Calculated properties

Sc2GaN3 in P-3m1, #164, on the lattice of Sc2InN3
functional: DFT-LDA
calculated smallest direct gap: 1.920 eV

Ag5CuSn6 in P-3m1, #164, -0.5% biaxial strain in the (0001) plane
functional: CHGNet 0.3.0 (machine-learned potential)
volume: 23.1 Å³/atom

Li3LaBi2 in P-3m1, #164, -2% biaxial strain in the (0001) plane
functional: PET-OMat-S (machine-learned potential)
volume: 24.0 Å³/atom
measured: unstrained Li3LaBi2 (P-3m1): volume 24.06 Å³/atom (200 K, diffraction)

HfSnSSe3 in P3m1, #156, at 4.5 GPa
functional: PET-OMat-S+D3(BJ) (machine-learned potential)
lowest optical phonon at the zone centre (negative if imaginary): 40.17 cm⁻¹

MnIn2TiO6 in P-6m2, #187
functional: DFT-LDA
density of states within about 0.2 eV of the Fermi level: 0.343 states/eV per atom
spin polarisation near the Fermi level: -16.35 %
largest spin moment on one atom: 3.119 μB

InBAl2Sb4 in Pm, #6
functional: DFT-LDA
bulk modulus: 61 GPa

MnCoPd3Ni3 in P-4m2, #115
functional: r2SCAN meta-GGA
remark: not the ground state; doubtful
density of states within about 0.2 eV of the Fermi level: 0.817 states/eV per atom
spin polarisation near the Fermi level: -31.29 %
largest spin moment on one atom: 3.710 μB

Fe8Co5Ni3 in P2/m, #10, +1.6% biaxial strain in the (001) plane, other dimensions held
functional: DFT (PBE)
calculated band gap: 0.00 eV

Hf5Si4N in R-3m, #166
functional: MACE-MPA-0 (machine-learned potential)
elastic constant C44: 104.6 GPa
Poisson's ratio (Hill average): 0.348
longitudinal speed of sound in a polycrystal: 4.582 km/s
transverse speed of sound in a polycrystal: 2.214 km/s
elastic Debye temperature: 286.7 K

FeSe, two-dimensional crystal, +1% uniaxial strain along a shortest lattice vector
functional: MACE-MPA-0 (machine-learned potential)
energy relative to the unstrained cell: 0.255 meV/atom
uniaxial stress, positive in tension: 0.261 N/m

Pb3Ge5 in Pm
functional: PET-OMat-S (machine-learned potential)
remark: without LO-TO splitting
highest zone-center phonon frequency: 234 cm-1

Y3Sc2GaN6 in P3m1, +0.8% biaxial strain in the (11-20) plane
functional: MACE-MPA-0 (machine-learned potential)
volume: 13.0 Å³/atom